[hybrid DFT (HSE06)] vacancy-ordered double perovskite Cs2TeCl6(111), 6.2 Å film: calculated bandgap energy = 3.7 eV [measured: bulk Cs2TeCl6 (Fm-3m): optical gap = 2.51 eV (powder, optical absorption edge)]
[DFT (PBE)] In2GaP2As (Imm2), (010) surface, 12.3 Å film: calculated bandgap energy = 1.0 eV
[r²SCAN+D3(BJ)] O1-CoO2 (P-3m1), sheet, 4 layers: calculated bandgap energy = 0.0 eV
[HSE06@PBE] Ga3PAs2(010) (Imm2), 17.8 Å film: calculated bandgap energy = 1.5 eV
[HSE06@PBE] KAuS (Cmcm), (100) surface, 15.7 Å film: calculated bandgap energy = 3.0 eV
[GLLB-SC] Ga2TeSe (R3m): calculated bandgap energy = 0.8 eV [measured: GaTe0.5Se0.5 (alloy, monoclinic, C2/m): band gap = 1.8 eV (nanostructure, photoluminescence)]
[GW (G₀W₀@PBE)] LiNa3Cl4 (Pm-3m): calculated bandgap energy = 7.9 eV
[hybrid DFT (HSE06)] Sc2Ge2S5 (P-3m1): calculated bandgap energy = 1.5 eV
[hybrid DFT (HSE06)] In2AlGaO6 (R3): calculated bandgap energy = 4.0 eV
[DFT-LDA] Ag2In3, (0001) film, about 12 Å thick, with Al for the outermost In: calculated bandgap energy = 0.0 eV
[hybrid DFT (HSE06)] GeSb2Te4 (R3m): calculated bandgap energy = 0.4 eV
[PBE+D3(BJ)] SiSSe (P3m1), sheet, 4 layers (remark: doubtful: the gap is so narrow that the bands may be crossed or inverted): calculated bandgap energy = 0.0 eV